Calculated properties

Tl2Pt2O7 [Fd-3m] / r²SCAN / mean atomic volume: 12 Å3/atom
Ba3Ti3O6(BO3)2 [P-62m], (10-10) surface / r²SCAN / E_surf: 1.0 J m-2
K2MgGeSe4 [I-42m] / r2SCAN+rVV10 / mean atomic volume: 26 Å3/atom
Mn2Pt5Ga [Cmmm], (221) surface plane / r²SCAN / work function Φ: 5.0 eV
MnCuGa [Imma], (110) surface plane / r²SCAN / E_surf: 1.5 J m-2
CdAlSbTe [R3m] / AFQMC on cohesion (with the RPA's size correction) / E_coh (AFQMC): 2.88 eV per atom / correlation share of E_coh: 47 %
Ba3Ni7B2 [R-3m] / PBEsol+DMFT at 600 K with a fixed double counting / percentage of magnetic-ion-derived states at the poorer edge of the DMFT gap E_g, reported as 0 if E_g is zero or set by a wide band: 0.00 %
ScAl2CON [R-3m] / AFQMC on cohesion (against r2SCAN) / AFQMC correction to E_coh: -0.03 eV per atom
SnP2S6 [R3] / HSE / calculated E_g^dir: 2.37 eV / bandgap calculated with spin–orbit coupling (SOC): 2.16 eV; vs measured: band gap 2.3 eV (layered rhombohedral R3, single crystal, UV-Vis-NIR transmission)
BaSr2O3 [P-3m1], (10-12) surface plane / r²SCAN / E_surf: 0.5 J m-2
CoAs2O6 [P-31m] / HSE / E (HSE06): 218 GPa / shear modulus (HSE06): 85 GPa / HSE06 bulk modulus: 167 GPa / specific stiffness (E/ρ): 38.5 GPa cm³/g
Th3OsC3 [P4/mmm] / r²SCAN / D_calc: 11.64 g/cm^3 / signed distance to the hull of all other phases (positive above): 60 meV/atom / cohesive energy of the solid: 7.30 eV per atom / total density of states (TDOS) at E_F: 0.56 per eV per atom
Cs3TbF6 [Fm-3m] / r2SCAN+rVV10 / D_calc: 4.63 g/cm^3 / signed distance to the hull of all other phases (positive above): 50 meV/atom
Fe5B6 [Cmmm] / PBEsol+DMFT at 600 K with a fixed double counting, paramagnetic / calculated paramagnetic-phase band gap from dynamical mean-field theory: 0.0 eV / DMFT mass enhancement 1/Z: 2.65 / Sommerfeld coefficient γ per formula unit from DMFT: 97.7 mJ/(mol K²) / maximum instantaneous local moment along a single axis (DMFT): 1.91 μB / largest dynamically screened local magnetic moment along a single axis in the paramagnetic phase (DMFT): 0.98 μB
Sr3B2S6 [C2/c] / r²SCAN / compression modulus: 39 GPa
CaBeAsF [P4/nmm] / G0W0@r2SCAN / calculated smallest vertical QP gap minus fundamental QP gap (G₀W₀ without e–h interaction): 0.00 eV
Pt5Te4 [P2_1/c] / PBEsol+DMFT at 600 K with a fixed double counting / percentage of magnetic-ion-derived states at the poorer edge of the DMFT gap E_g, reported as 0 if E_g is zero or set by a wide band: 0.00 %
SrPbMnS4 [Fdd2] / r2SCAN+rVV10 / G-modulus: 19 GPa / Young's modulus: 48 GPa
Mn3Co4Al [I4/mmm], (213) surface plane / r²SCAN / E_surf: 2.5 J m-2
Sr3SnCl8 [I4/mmm] / r2SCAN+rVV10 / frequency of the most intense infrared-active mode: 127 cm^-1 / integrated molar absorption coefficient of the strongest IR line: 592 km/mol per formula unit / total IR intensity per unit volume: 7.04 km/mol per Å³ / strength of the most intense infrared absorption line normalised to the summed strength of all lines: 25 % / highest zone-centre vibrational wavenumber excluding the longitudinal-optical (LO) shift: 216 cm^-1
Ruddlesden-Popper Sr3Mn2O7 / r²SCAN / maximum on-site magnetic moment: 2.41 μB / magnetisation μ_0M: 0.00 T / energy of the lowest non-ferromagnetic order relative to the ferromagnetic state: -80 meV per magnetic atom
LaAs5O9 [Cm] / G0W0 with spin-orbit coupling / calculated bandgap energy: 3.5 eV
chalcopyrite BeGeAs2 / GW (G0W0@HSE06) / calculated bandgap energy: 1.7 eV
double perovskite Sr2ScTaO6 [P2_1/c] / the RPA on formation and cohesion (on r2SCAN's orbitals) / RPA atomization energy per atom: 6.48 eV per atom / formation energy from exact exchange plus RPA correlation (EXX+RPA): -3.50 eV per atom
WAl6Ge [Pm-3] / the RPA on formation and cohesion (on r2SCAN's orbitals) / RPA atomization energy per atom: 4.06 eV per atom / formation energy from exact exchange plus RPA correlation (EXX+RPA): -0.103 eV per atom
Sr2TeCl2 [P-3m1] / r²SCAN / D_calc: 3.85 g/cm^3 / signed distance to the hull of all other phases (positive above): 10 meV/atom / cohesive energy of the solid: 4.21 eV per atom
chalcopyrite MgSnAs2 [I-42d] / r2SCAN+rVV10 / D_calc: 4.45 g/cm^3 / signed distance to the hull of all other phases (positive above): -23 meV/atom / cohesive energy of the solid: 3.24 eV per atom
Ba3SrMg2Si4O14 [Cm] / r²SCAN / G-modulus: 45 GPa / Young's modulus: 115 GPa
SbTeBr [P3m1] / r2SCAN+rVV10 / G-modulus: 14 GPa / Young's modulus: 35 GPa
CuBeGaSe3 [Cm] / r2SCAN+rVV10 / net magnetic moment μ: 0.0 μB per atom
YRh4Ge6 [I-42m] / r²SCAN / net magnetic moment μ: 0.0 μB per atom
švenekite (CaH4As2O8) / r2SCAN+rVV10 / net magnetic moment μ: 0.0 μB per atom